Simulation summary

1. ordered WS₁.₅Te₀.₅ (space group C2/m): HSE06+D3(BJ) calculated band gap 1.16 eV
2. Ni₂Cu₃In₅ (space group Cm): HSE06 calculated band gap 0.00 eV
3. Ag2V3S6Te (space group P-62m), (10-10) surface, 9.4 Å film: LDA calculated band gap 0.00 eV
4. Co2PdSe4 (space group C2/m): r2SCAN+SOC calculated band gap 0.00 eV
5. nickel diselenide (space group I4₁/amd), (001) surface plane, 9.7 Å film: r²SCAN calculated band gap 0.00 eV
6. rock salt yttrium nitride (space group Fm3̄m): evGW@r2SCAN calculated band gap 0.90 eV [observed: band gap = 1.5 eV]
7. RuCo6 (space group R-3), (10-11) surface, 12.4 Å film: HSE06 calculated band gap 0.00 eV
8. MnPt₂Zn₈ (space group Immm), (010) surface plane, 10.5 Å film: PBEsol+DMFT (remark: not the ground state) calculated band gap 0.00 eV
9. Zr₂NbSb (space group P4/mmm): PBEsol calculated band gap 0.00 eV
10. ordered In₀.₅Ga₀.₅N, (100) film, about 8 Å thick ({11-20} on the underlying hexagonal axes), with Sc for the outermost In: HISS calculated band gap 2.92 eV
11. MgLaIrGe2, (100) film, about 12 Å thick, with Y for the outermost La: PBEsol calculated band gap 0.00 eV
12. MoRu₂, (0001) film, about 13 Å thick, with Co for the outermost Ru: r²SCAN calculated band gap 0.00 eV
13. NbW₂Mo (space group Immm), (010) surface plane, 4.5 Å film: MS0 calculated band gap 0.00 eV
14. Ga4SbP3 (space group P63mc): PBEsol calculated band gap 0.49 eV
15. BaMgY₂O₅ (space group Immm), (100) surface plane, 5.6 Å film: HSE06 calculated band gap 3.11 eV
16. Cd₃S₂Se (space group P6₃mc), (101̄0) surface plane, 3.6 Å film: PBEsol calculated band gap 1.81 eV
17. Hf4Fe (space group I4/m), (100) surface, 11.5 Å film: LDA calculated band gap 0.00 eV
18. ordered Ti₅Si₀.₅Ge₀.₅ (space group C2/m): r²SCAN calculated band gap 0.00 eV
19. YGaI (space group P3̄m1), sheet, 2 layers: HSE06+D3(BJ) calculated band gap 0.00 eV
20. lithium peroxide (space group Pnma): r2SCAN+rVV10 calculated band gap 2.65 eV [observed: LiO (P63/mmc): optical gap = 3.0 eV (powder, 295 K, UV/Vis diffuse reflectance)]
21. Ba₂GaSnAs (space group P2₁/m): HSE12 calculated band gap 0.42 eV
22. Ti₆Ni₇ (space group R3̄m), (101̄1) surface plane, 8.1 Å film: r2SCAN+rVV10 calculated band gap 0.00 eV
23. Ru₃Pt₂Ni (space group Cm), (010) surface plane, 4.1 Å film: HSE06 calculated band gap 0.00 eV
24. Cd2Zn3S2Te3 (space group R3m): HSE06 calculated band gap 0.95 eV